Simulation summary

Task: estimate the hybrid DFT (HSE06) result for monoclinic Cu2GeS3 in Cc (temperature: 300).
Answer: lattice thermal conductivity along c at 300 K by the Boltzmann equation in HSE06 4.09 W/(m K)
In experiments on it, the thermal conductivity is 1.2 W/(m K) (polycrystal, 298 K).

Task: estimate the optB86b-vdW result for Sn2Se3 in P-3m1.
Answer: energy of formation -0.39 eV per atom

Task: estimate the DFT (r2SCAN) result for the (110) surface of Hf2NbSn in Cmcm, No. 63.
Answer: work function 4.03 eV

Task: estimate the DFT (r2SCAN) result for SrMnPF in P4/nmm, No. 129.
Answer: largest atomic moment 3.74 μB, magnetisation 0.00 T and lead of parallel spins over the best other order -559 meV per magnetic atom

Task: estimate the DFT (r2SCAN) result for the (105) surface of CsPt2P2 in I4/mmm, No. 139.
Answer: work function 3.06 eV

Q: What does DD-RSH-CAM with spin-orbit coupling give for Mg2HgTe3 in Cc?
A: The calculated band gap is 2.21 eV.

Task: estimate the DFT (r2SCAN) result for the (012) surface of ordered Hf0.125Zr0.875 in Immm, No. 71.
Answer: work function 4.23 eV

Task: estimate the hybrid DFT (HSE06) result for SrGeTeO6 in P312, No. 149 (temperature: 300).
Answer: lattice thermal conductivity in its best direction at 300 K by the Boltzmann equation in HSE06 12.65 W/(m K), mean lattice thermal conductivity with one isotope of each element at 300 K by the Boltzmann equation in HSE06 10.47 W/(m K), share of the heat-carrying phonons' scattering that is by four-phonon collisions at 300 K by the Boltzmann equation in HSE06 4.5 %, free path beyond which half of the heat is carried at 300 K by the Boltzmann equation in HSE06 36.2 nm, lattice thermal conductivity along a at 300 K by the Boltzmann equation in HSE06 12.65 W/(m K) and lattice thermal conductivity along b at 300 K by the Boltzmann equation in HSE06 12.65 W/(m K)

Q: What does hybrid DFT (HSE06) give for Ca2Bi10O17 in P1, No. 1?
A: The calculated band gap is 3.47 eV.

Q: What does DFT (r2SCAN) give for Ho2C2Te in C2/c, No. 15?
A: The shear modulus is 41 GPa and the Young's modulus is 105 GPa.

Q: What does DFT (r2SCAN) give for the (11-1) surface of Cs2HfTe3 in C2/c, No. 15?
A: The surface energy is 0.19 J/m².

Q: What does DFT (r2SCAN) give for Cd(C5H3O2N2)(N3) in P2_1/c, No. 14?
A: The electronic permittivity is 2.91.

Task: estimate the HSE06 with spin-orbit coupling result for CuHg2AlSe4 in I-4, No. 82.
Answer: excess of the least direct gap over the band gap by HSE06 with spin-orbit coupling 0.00 eV and narrowing of HSE06's band gap by spin-orbit coupling 0.08 eV

Q: What does DFT (r2SCAN) give for the (001) surface of ZnAlSbTe in Pmm2, No. 25 (remark: may be polar)?
A: The surface energy is 0.55 J/m².

Q: What does DFT (r2SCAN) give for the (110) surface of monoclinic CaGa2O4?
A: The surface energy is 1.18 J/m².

Task: estimate the evGW0 result for ordered Mg0.25Zn0.75O in Cm, No. 8.
Answer: calculated band gap 4.05 eV
When Mg0.25Zn0.75O (alloy, P63mc) is measured, the band gap is 3.83 eV (film, optical absorption).

Task: estimate the HSEsol result for Cd2Nb2O7 in Fd-3m, No. 227.
Answer: energy of formation -2.24 eV per atom

Task: estimate the Meep, on r2SCAN result for TaNbReB4 in Imm2, No. 44.
Answer: wire-grid extinction ratio at 365 nm 28.9 dB and wire-grid transmittance at 365 nm 65 %

Q: What does DFT (r2SCAN) give for ordered TbGe0.25Si0.75 in Pmm2, No. 25?
A: The bulk modulus is 93 GPa.

Task: estimate the DFT-PBEsol result for Zr5Sn3 in P6_3/mcm, No. 193.
Answer: energy of formation -0.63 eV per atom
In the lab, it shows a formation enthalpy of -570 kJ/mol.

Task: estimate the DFT (r2SCAN) result for half-Heusler MgCuBi.
Answer: bulk modulus 64 GPa

Q: What does DFT (r2SCAN) give for the (010) surface of fergusonite YNbO4?
A: The ionization potential is 7.76 eV.

Q: What does r2SCAN+rVV10 give for the (001) surface of ThSn2 in Cmcm, No. 63?
A: The work function is 3.83 eV.

Q: What does DFT (r2SCAN) give for Ti8N5 in P-4m2?
A: The density is 5.01 g/cm³, the energy above competing phases is 44 meV/atom, the cohesive energy is 6.30 eV/atom and the states at Fermi level is 0.49 per eV per atom.